First-principles data

alpha-HgI2 (P42/nmc), -1.2% biaxial strain in the (001) plane
functional: PBE+D3(BJ)
computed direct band gap: 1.084 eV
experimental value: unstrained HgI2 (P42/nmc): band gap = 2.15 eV (298 K, direct)

NiSi2 (Fm-3m)
functional: GFN1-xTB (tight binding)
cell volume per atom: 15.0 Å³ per atom
experimental value: volume = 13.17 Å³/atom (diffraction)

Ti2BaO5 (C2)
functional: PBEsol
electron band mass: 1.00 m_e

ordered PbTe0.75Se0.25 (Pm-3m)
functional: PBEsol
remark: without LO-TO splitting
ω_max(Γ): 90 1/cm

TaRuCo2 (P4/mmm), +4.5% shear strain between [001] and [110]
functional: PBE
average DOS within approximately ±0.2 eV of the Fermi level: 1.091 states/eV per atom
average electron speed at the Fermi level: 3.082 10⁵ m/s
energy difference ΔE with respect to the unstrained lattice: 14.15 meV per atom
σ_shear: 7.795 GPa

Mg2Zn3O5 (Cm), +2.4% biaxial strain in the (001) plane
functional: rigid-ion Morse (force field)
cell volume per atom: 11.9 Å³ per atom

MoPBr (P-6m2)
functional: r2SCAN+rVV10
average DOS within approximately ±0.2 eV of the Fermi level: 0.903 states/eV per atom

ordered SnTeSe0.5S0.5 (Pm)
functional: r2SCAN
computed band gap: 0.00 eV

NbLiS3 (R3c), -1.5% biaxial strain in the (0001) plane
functional: r2SCAN+D3(BJ)-ATM
electron band mass: 0.78 m_e

In5Pb3 (C222)
functional: LDA
cell volume per atom: 26.5 Å³ per atom

ordered Cd0.25Zn0.75O (P-43m)
functional: TPSS
hole effective mass m_h* harmonically averaged over directions: 0.217 m_e

CuAg2Ir3 (P3m1)
functional: PBE
average DOS within approximately ±0.4 eV of the Fermi level: 0.886 states/eV per atom

TaYBa2F12 (C222), +1% uniaxial strain along [010]
functional: PBEsol
remark: doubtful: the differences between the cells may be largely numerical noise or rounding
electron band mass: 7.00 m_e

ordered Ge0.5Sn0.5S (Pma2)
functional: mBJ
hole effective mass m_h* harmonically averaged over directions: 0.364 m_e

tetragonal scheelite VBiO4 (I41/a)
functional: PBE+U
lattice parameter a: 5.189 Å
lattice constant c: 11.73 Å
experimental value: a = 5.147, c = 11.722 Å (tetragonal scheelite type)

SnNb3S8 (P-4m2)
functional: PBE
formation enthalpy: -0.52 eV/atom

LiHTa2O6 (R3)
functional: PET-OMAD-S (machine-learned potential)
cell volume per atom: 9.5 Å³ per atom

PbSnGe2 (R3m)
functional: PET-OMAD-S (machine-learned potential)
remark: without LO-TO splitting
ω_max(Γ): 213 1/cm

ordered CoNiSi0.5Ge0.5 (P-6m2), at 6 GPa
functional: PET-OMat-S (machine-learned potential)
cell volume per atom: 10.9 Å³ per atom

InNi2As (Pmn21)
functional: PBE
ρ_calc: 8.252 g cm⁻³
average nearest-neighbor distance ⟨d_NN⟩: 2.443 Å
lattice parameter a: 3.431 Å
b: 6.128 Å
lattice constant c: 5.879 Å
avg. NN distance at the In site (8 neighbors): 2.813 Å

Ga5ScN6 (R3), on the lattice of Ga5AlN6
functional: PBEsol
remark: without LO-TO splitting
ω_max(Γ): 722 1/cm

MoSeTe, freestanding sheet
functional: PBE
remark: doubtful
IP: 4.76 eV

CdSe (Fm-3m)
functional: LDA
remark: doubtful
average DOS within approximately ±0.2 eV of the Fermi level: 0.223 states/eV per atom

Al8Mn4La (I4/mmm)
functional: MACE-MPA-0 (machine-learned potential)
cell volume per atom: 15.6 Å³ per atom